Computed values

crystal & space group & case & functional & remark & computed minimum direct band gap [eV] & observed \\
\hline
Be3CdS2Te2 & R3m & - & GGA-PBE & - & 1.380 & - \\
CdZn3S4 & Pm & - & PBE0@PBE & - & 3.695 & Cd0.25Zn0.75S (alloy, P63mc): band gap = 3.2 eV (film, optical absorption) \\
orthorhombic SiSe$_{2}$ & - & - & GW (G0W0 from PBEsol) & - & 3.098 & - \\
indium nitride (InN) & - & - & HSE & - & 0.728 & band gap = 0.7 eV (photoluminescence) \\
Ge2Sc2Te5 & P-3m1 & - & HSE03 & - & 1.021 & - \\
WMoS4 & - & sheet, -1% uniaxial strain along a shortest lattice vector & HSE06@PBE & - & 2.417 & - \\
hafnium zirconium titanium oxide (HfZr$_{2}$TiO$_{8}$) & I$\bar{4}$ & uniaxially strained by +2% along [110] & HSE & - & 5.124 & - \\
GeS & - & nanosheet, in-plane strain: +1.2%, biaxial & GLLB-SC & - & 3.217 & - \\
Al2PAs & Pmn21 & - & SCAN & - & 2.018 & - \\
Mg$_{3}$Zn$_{4}$S$_{2}$Se$_{5}$ & R3m & +3.38% [1$\bar{1}$00]/[0001] shear strain & GGA-PBE & - & 1.435 & - \\
wurtzite MgTe & - & under biaxial strain of +1.6% in the (11$\bar{2}$0) plane & GW (G0W0 from PBE) & - & 3.369 & unstrained MgTe (β, wurtzite, P63mc): band gap = 3.49 eV (direct) \\
AlBAs2 & P-6m2 & - & r2SCAN+D3(BJ) & doubtful: the gap is so narrow that the bands may be crossed or inverted & 0.927 & - \\
SnSiO4 & R-3m & on the lattice of GeSiO4 & HSE06@PBE & - & 5.933 & - \\
scandium indium oxide (ScIn$_{3}$O$_{6}$) & P$\bar{3}$m1 & uniaxially strained by -1.6% along [11$\bar{2}$0] & GGA-PBE & - & 1.208 & - \\
sapphire (Al$_{2}$O$_{3}$) & - & - & GW (G0W0 from PBE) & - & 8.511 & band gap = 8.7 eV (α, single crystal) \\
gallium aluminum nitride (GaAl$_{3}$N$_{4}$) & Cm & under biaxial strain of -0.5% in the (001) plane & HSE06@PBE & - & 4.910 & GaAl3N4 (alloy, P63mc): band gap = 5.2 eV (film, doped, 295 K, photoluminescence) \\
B1 AlN & - & - & GW (G0W0 from PBE) & - & 7.175 & AlN (F-43m): smallest direct gap = 5.93 eV (film, spectroscopic ellipsometry) \\
Pb3ZrTi2O9 & P4/mmm & - & PW91 & - & 1.629 & - \\
paraelectric CsH$_{2}$PO$_{4}$ & - & +1.5% biaxial strain in (001), no Poisson relaxation & HSE06@PBE & - & 6.829 & - \\
As$_{2}$O$_{5}$ & Fdd2 & +2.4% biaxial strain in (100), no Poisson relaxation & HSE06@PBE & - & 3.987 & - \\
CdZnSSe & Pmm2 & uniaxially strained by -1.6% along [001] & r2SCANh & - & 1.997 & Cd0.5Zn0.5S0.5Se0.5 (wurtzite, P63mc): band gap = 2.45 eV (film, 300 K, optical transmission) \\
PbZrO2Br2 & P4mm & - & DFT-LDA & - & 2.067 & - \\
HfSiO4 & Cmmm & +2.4% biaxial strain in the (100) plane & GGA-PBEsol & - & 1.701 & - \\
TiSnS4 & P3m1 & -1.5% uniaxial strain along [11-20] & vdW-DF-C09 & - & 0.454 & - \\
Mg$_{2}$Zn$_{2}$SSe$_{3}$ & P3m1 & under biaxial strain of -0.5% in the (0001) plane & GLLB-SC & - & 3.283 & - \\
Ba1 Hf2 O6 Sr1 & P4/mmm & -1.2% uniaxial strain along [110] & GGA-PBE & - & 3.828 & - \\
In8P3As5 & Pm & Pm order with 54% unlike pairs & HSE & - & 0.744 & - \\
InAl2PAs2 & I-4m2 & at 0.5 GPa & PW91 & - & 1.080 & - \\
Pb2GeS2Se & P3m1 & - & GGA-PBEsol & - & 0.449 & - \\
Sc$_{2}$Se$_{2}$Te & I$\bar{4}$m2 & lattice fixed to that of Y$_{2}$Se$_{2}$Te & DFT-LDA & doubtful: the gap is so narrow that the bands may be crossed or inverted & 0.300 & - \\
SnGe2SiO8 & C2/m & +1% biaxial strain in the (001) plane, other dimensions held & HSE06@PBE & - & 3.528 & - \\
GeBi$_{4}$Te$_{7}$ & P$\bar{3}$m1 & - & DFT-LDA & - & 0.258 & band gap = 0.22 eV (0 K) \\